r2SCAN+U run on LiCoF4 [P2_1/c] finished: maximum on-site magnetic moment = 3.09 μ_B, saturation magnetic polarisation J_s = 0.00 T, FM stabilisation energy against the most favourable competing order = -54 meV per magnetic atom; vs observed: ordered moment = 3.62 μB (for Co, 2 K, neutron powder diffraction)
r²SCAN run on CeIrGa2 [Cmcm] (remark: the magnetic order is undecided) finished: net magnetization = 0.00 Bohr magnetons per atom
r²SCAN run on Li2BaTiSe4 [I-42m] finished: formation energy = -1.62 eV/atom
r²SCAN run on CdTlPbSb [P4/nmm] finished: net magnetization = 0.00 Bohr magnetons per atom
r2SCAN+rVV10 run on RhReAs2Te2 [Pc] finished: min. optical phonon freq. (Γ point) = 93 1/cm, maximum phonon frequency ω_max at Γ (with NAC) = 307 1/cm
HSE run on Ba2PdTiO6 [P3m1] finished: calculated minimum vertical gap between the valence and conduction bands = 3.90 eV, volumetric mass density = 5.86 g cm⁻³, E_hull (compound itself excluded from the hull) = 50 meV per atom
r²SCAN run on Cs2Pb2S3 [I2_13] finished: net magnetization = 0.00 Bohr magnetons per atom
r²SCAN run on Hf3HgB4 [R-3m] finished: formation energy = -0.84 eV/atom
HSE run on sodium metaborate (NaBO2) [R-3c] finished: calculated VBM–CBM gap = 4.86 eV
HSE06+D3 run on AgHgNO3 [Imm2] finished: calculated minimum vertical gap between the valence and conduction bands = 2.39 eV, volumetric mass density = 5.75 g cm⁻³, E_hull (compound itself excluded from the hull) = 201 meV per atom
linear response in PBEsol run on Li4GaGe3 [P4/mmm] finished: λ_ep = 0.62
r²SCAN run on Li2SnGeO4 [Cm] finished: net magnetization = 0.00 Bohr magnetons per atom
r2SCAN+rVV10 run on Zr5Sn2C3 [R-3m] finished: largest plasma energy ħω_p along any direction = 5.00 eV, ħω_p,max − ħω_p,min = 2.25 eV
r²SCAN run on LiSn [P4/mmm] finished: minimum eigenvalue of the electron-phonon resistivity tensor ρ_e-ph at 300 K = 7.14 μΩ·cm, resistivity anisotropy ρ_max/ρ_min = 2.05, electrical resistivity due to phonon scattering at 77 K, calculated with Ziman's formula and the r2SCAN functional = 1.64 μΩ·cm, temperature coefficient of resistivity (TCR) due to electron-phonon scattering at 300 K, calculated with r2SCAN = 0.353 % per K, τ_Drude (300 K, r2SCAN) = 7.4 fs, intraband plasma energy at the r2SCAN level = 8.77 eV
r2SCAN, of the electrons alone, at long wavelengths run on gallium oxide (Ga2O3) [Cc] finished: optical refractive index = 1.771, birefringence = 0.074; vs observed: Ga2O3 (β, C2/m): refractive index = 1.95 (at 800 nm, approximate, anisotropy very small)
HSE run on Rb2Hf3O7 [P2/m] finished: calculated minimum vertical gap between the valence and conduction bands = 5.83 eV